Compound  Space group  System  Theory  Remark  Result  observed
LiBO2  C2/m  -  HSE06  -  calculated smallest direct band-gap energy Eg,dir 7.08 eV  LiBO2 (P21/c): optical gap = 7.56 eV (vacuum-UV transmission cutoff)
GaTeBr  Pmn2_1, No. 31  -  HSE06+D3  -  E_form -0.63 eV/atom  -
YSc2O4  Cmcm, No. 63  -  r²SCAN, from the optical spectrum  -  Drude plasma frequency 2.85 eV  -
magnesium ditelluride (MgTe2)  Pnnm, No. 58  temperature: 300  HSE06  -  highest principal lattice thermal conductivity at 300 K from the Peierls–Boltzmann equation with the HSE06 hybrid functional 5.02 W m-1 K-1; isotropic average of κl at 300 K in the absence of isotopic disorder (HSE06 Boltzmann transport calculation) 3.85 W m-1 K-1; four-phonon scattering fraction for heat-carrying phonons at 300 K (BTE, HSE06) 15.6 %; phonon MFP at 50% of cumulative κL at 300 K from the HSE06 Boltzmann transport equation 21.2 nm; κ_lat (a axis, 300 K, HSE06 BTE) 3.23 W m-1 K-1; phononic thermal conductivity κph parallel to the crystallographic b axis at 300 K from the BTE at the HSE06 level 2.91 W m-1 K-1  -
corundum-type dicobalt trioxide  -  -  r²SCAN+U  -  density ρ 6.49 g cm⁻³; energy relative to the most stable decomposition products 44 meV per atom  Co2O3 (phase not stated): density = 5.18 g/cm³ (given as specific gravity)
Sr3Si4As  R-3m, No. 166  -  r²SCAN+rVV10  -  magnetic moment per atom 0.00 μB per atom  -
Lu2Si2O7  C2/m  -  PBEsol, at 300 K with vibrations  -  mean atomic volume at T = 300 K from the PBEsol functional with lattice vibrations 12.58 Å³/atom  volume = 12.51 Å³/atom (293 K, diffraction)
Li2Ga3N3H2 (01-15) surface  R3m, No. 160  -  r2SCAN  may be polar  surface energy γ 1.38 J m-2  -
LiMoAsO4F2  P2_12_12, No. 18  -  DD-r²SCANH with spin-orbit coupling  -  bandgap difference (lowest direct − fundamental, DD-r2SCANH) 0.26 eV  -
CaMn4O5  P-1, No. 2  -  r²SCAN+U, Reuss's bound at 300 K  -  Reuss bound on the bulk modulus at T = 300 K calculated with r²SCAN+U 140.4 GPa  -
FeB-type hafnium monoboride (001) surface  -  -  r2SCAN  -  work function Φ 3.37 eV  -
GeSiB5 (10-1) surface  C2, No. 5  -  r²SCAN+rVV10  -  surface energy γ 2.29 J m-2  -
K5Na2Ca2Te3  P-3m1  -  r²SCAN+rVV10  -  shear modulus 4 GPa; Young modulus 10 GPa  -
Ni2Cu5Be  P4/mmm, No. 123  -  r2SCAN  -  density ρ 8.70 g cm⁻³; energy relative to the most stable decomposition products 12 meV per atom; cohesive energy 4.18 eV/atom; density of states at the Fermi level 0.36 per eV per atom  -
Co2AlSi  Fm-3m, No. 225  -  r2SCAN  -  magnetic moment per atom 0.31 μB per atom  -
ScCm7Mo6O30  P1, No. 1  -  r²SCAN+U  -  shear modulus 45 GPa; Young modulus 118 GPa  -
beryllium aluminium oxide (BeAl2O4)  Fd-3m, No. 227  -  r2SCAN  -  density ρ 3.71 g cm⁻³; energy relative to the most stable decomposition products 54 meV per atom; cohesive energy 6.37 eV/atom  BeAl2O4 (chrysoberyl, Pnma): density = 3.65 g/cm³
Cu2In2TeS3  C2, No. 5  -  an independent-particle absorption spectrum (r²SCAN, shifted to HSE06's gap)  -  calculated energy of the absorption threshold above the fundamental gap 0.04 eV; birefringence value (Δn) at λ = 589 nm 0.090; refractive index n (λ = 589 nm) 3.13  -
BiSb3Te6  R3m  -  r²SCAN+rVV10  -  E_form -0.17 eV/atom  -
VCoAs  F-43m, No. 216  -  r2SCAN  -  bulk modulus B 160 GPa  -
CAsOF7  P-1, No. 2  -  HSE06  -  calculated smallest direct band-gap energy Eg,dir 7.44 eV  -
Na3Au5S4  R-3m  -  HSE06  -  calculated electronic band gap 3.21 eV  -
Zn4SeS3  P-43m  -  HSE06  -  calculated electronic band gap 2.95 eV  -
ScCoB2  Cmcm  -  PBEsol  -  line resistivity at 8 nm linewidth and 300 K (square cross-section) 20.0 micro-ohm cm  -
Sr2CaGe2N2  P21/m  (101) surface  r2SCAN  -  work function Φ 2.63 eV  -
Na5Nd4Ge4O16F  I-4, No. 82  -  r2SCAN  -  shear modulus 40 GPa; Young modulus 104 GPa  -
Nd3WCr2B12 (011) surface  Cmmm, No. 65  -  r2SCAN  -  work function Φ 3.68 eV  -
Al2SnO5  Cm, No. 8  -  r2SCAN  -  magnetic moment per atom 0.00 μB per atom  -
NbIr2B2  R3m  -  r2SCAN  -  shear modulus 105 GPa; Young modulus 277 GPa  -
Er2BiThO4  P4/mmm, No. 123  -  r2SCAN  -  reflectance contrast between polarisations at 633 nm 36 points; a* − b* 41  -
InPb2Bi2  I4/mmm, No. 139  -  r2SCAN  -  magnetic moment per atom 0.00 μB per atom  -
Au2InAlTe4  I-4, No. 82  -  r2SCAN  -  magnetic moment per atom 0.00 μB per atom  -